Calculated properties

Crystal & Symmetry & expt. & Method & Result \\
\hline
YbCmS$_{3}$ & Cmcm & - & r2SCAN meta-GGA & electron occupation of the 5d subshell per ytterbium atom 1.9; electron occupation of the 4f subshell per ytterbium atom 13.3; occupied Yb 4f band center relative to the Fermi level -1.57 eV; per-atom curium 6d orbital population (occupied states) 1.8; per-atom curium 5f orbital population (occupied states) 7.1; band center ε_5f − E$_{F}$ of occupied Cm states -2.50 eV \\
Sc3Co2Ag & P4/mmm & - & r2SCAN meta-GGA & electron occupation of the 3d subshell per scandium atom 2.0; occupied Sc 3d band center relative to the Fermi level -1.74 eV; electron occupation of the 3d subshell per cobalt atom 7.9; occupied Co 3d band center relative to the Fermi level -1.91 eV; electron occupation of the 4d subshell per silver atom 9.8; occupied Ag 4d band center relative to the Fermi level -5.29 eV \\
apatite-type Mn$_{3}$Ba$_{5}$O$_{12}$F & - & - & r²SCAN+U & mean Ba Bader volume 24.1 Å^3; mean Mn Bader volume 7.8 Å^3; mean O Bader volume 16.0 Å^3; mean F Bader volume 18.1 Å^3 \\
ZnPt$_{5}$Mg$_{2}$B$_{2}$ & P4/mbm & - & r2SCAN meta-GGA & R(450 nm) 53 %; R(550 nm) 54 %; R(633 nm) 55 %; R(650 nm) 56 % \\
LaPd8Bi2 & Immm & - & r2SCAN meta-GGA & ε″ (interband, 3 eV) 13; ε″ (interband, 5 eV) 7.2 \\
GaAu$_{3}$Ca$_{2}$ & Pmm2 & - & r2SCAN meta-GGA & calculated band gap including spin-orbit coupling 0.00 eV \\
Pd$_{2}$LaGe$_{2}$ & I4/mmm & - & r2SCAN meta-GGA & density of electronic states at ε$_{F}$ 0.52 per eV per atom \\
KNaAuP & P21/m & - & r²SCAN + spin-orbit coupling & valence-band spin-splitting energy 0.00 meV; valence-band spin-splitting coefficient α 0.00 eV Å; conduction-band spin splitting 0.00 meV; spin-splitting parameter α of the conduction band 0.00 eV Å \\
monoclinic 1T'-tungsten ditelluride & - & - & r²SCAN+rVV10 & ε$_{1}$ at 633 nm 13; imaginary permittivity ε″ at 633 nm 6.7 \\
TiNiP & P21/m & - & r2SCAN meta-GGA & mean interband ε″ (800–2500 nm) 30 \\
C$_{6}$H$_{8}$O$_{4}$Zn & P2/c & - & r²SCAN+rVV10 shifted to the HSE06 gap & long-wavelength refractive index 1.60; electronic dielectric constant 2.55; refractive index at a wavelength of 589 nm 1.61; Δn (long-wavelength limit) 0.081; birefringence at a wavelength of 589 nm 0.085; Abbe number (ν$_{d}$) 64 \\
Mn$_{2}$MgCsI$_{8}$ & R-3 & - & r²SCAN+U+rVV10 & cesium electric field gradient (V$_{zz}$) 0.78 ×10²¹ V/m²; EFG asymmetry (Cs) 0.00; absolute value of the nuclear quadrupole coupling constant of cesium 0.065 MHz; highest nuclear quadrupole resonance frequency of cesium 0.014 MHz; magnesium electric field gradient (V$_{zz}$) -0.05 ×10²¹ V/m²; EFG asymmetry (Mg) 0.00 \\
zirconium nickel tin half-Heusler & - & - & r2SCAN meta-GGA & compression modulus 132 GPa \\
RbMo3Se3 & P63/m & - & r2SCAN meta-GGA & unscreened Drude plasma energy 1.69 eV; unscreened plasma energy (minimum over polarisation directions) 0.02 eV; lowest plasmon excitation energy 0.79 eV; threshold photon energy ħω_ib for interband absorption 1.96 eV; above-plasmon transparency window width 1.17 eV; opaque-surface solar absorptance α$_{sol}$ 66 % \\
In$_{4}$Ag$_{2}$Sc & P4/mmm & - & r2SCAN meta-GGA & plasma energy ħω_p 5.12 eV; RMS Fermi velocity 8.10 ×10⁵ m/s; product of resistivity and mean free path 16.4 ×10⁻¹⁶ Ω m²; lowest plasma frequency ω$_{p}$ 4.63 eV; max. plasma freq. 5.34 eV; resistivity scaling figure of merit ρλ for the best axis 15.5 ×10⁻¹⁶ Ω m² \\
SnIn$_{2}$Pd$_{4}$Ba & R-3m & - & r2SCAN meta-GGA & CIELAB lightness 77; CIELAB red-green coordinate a* 4; b* value 9; CIELAB chroma 10 \\
C$_{16}$H$_{14}$BN$_{6}$Tl & P2$_{1}$ & - & r²SCAN+rVV10 shifted to the HSE06 gap & E$_{onset}$ (direct absorption, α = 1/μm) 4.03 eV; calculated absorption edge offset above E$_{g}$ 0.03 eV; E$_{onset}$ (direct absorption, α = 10/μm) 4.08 eV; direct optical absorption coefficient α at λ = 589 nm 0.00 per μm; photovoltaic efficiency limit of a 0.5 μm film from direct optical transitions 0.0 % \\
ordered Sr$_{0.25}$Ca$_{0.75}$S & P4/mmm & - & r²SCAN shifted to the HSE06 gap & long-wavelength refractive index 2.11; electronic dielectric constant 4.46; refractive index at a wavelength of 589 nm 2.19; Δn (long-wavelength limit) 0.002; birefringence at a wavelength of 589 nm 0.003; Abbe number (ν$_{d}$) 19 \\
BaB$_{2}$Te$_{2}$S$_{6}$ & P-1 & - & HSE06 hybrid DFT & calculated smallest valence-to-conduction band separation at the same k-point 1.32 eV; calculated band gap including spin-orbit coupling 1.27 eV; calculated spin-orbit-corrected direct band-gap energy 1.35 eV \\
β′-molybdenum trioxide & P2$_{1}$/c & MoO3 (orthorhombic alpha-MoO3, Pnma): smallest direct gap 3.2 eV (nanostructure, diffuse reflectance spectroscopy); MoO3 (α, orthorhombic): band gap 3.0 eV (bulk, approximate value) & GW (G₀W₀@r²SCAN) & calculated smallest valence-to-conduction band separation at the same k-point 3.08 eV; QP renormalization factor Z$_{VBM}$ 0.72; Z$_{CBM}$ 0.77; calculated band gap including spin-orbit coupling 3.07 eV; calculated spin-orbit-corrected direct band-gap energy 3.07 eV \\
GeIrS & P2$_{1}$/c & - & r2SCAN meta-GGA & electron effective mass along the b axis 0.59 mₑ; electron effective mass at 4° from [101] 0.89 mₑ; electron effective mass at 6° from [10−1] 1.2 mₑ \\
ordered Hf$_{0.5}$Zr$_{0.5}$Ga & I4$_{1}$md & - & r2SCAN meta-GGA & compression modulus 128 GPa \\
iron oxyfluoride & I4$_{1}$/a & - & r²SCAN+U shifted to the HSE06 gap & index of refraction at 589 nm for light polarized perpendicular to the c-axis 2.06; RI at 589 nm (along c) 2.07 \\
C22H16N6O10Zn & P-1 & - & r²SCAN+rVV10 & effective mass of holes in a direction inclined at 4° to [01−1] 35 mₑ; effective mass of holes in a direction inclined at 18° to [111] 49 mₑ \\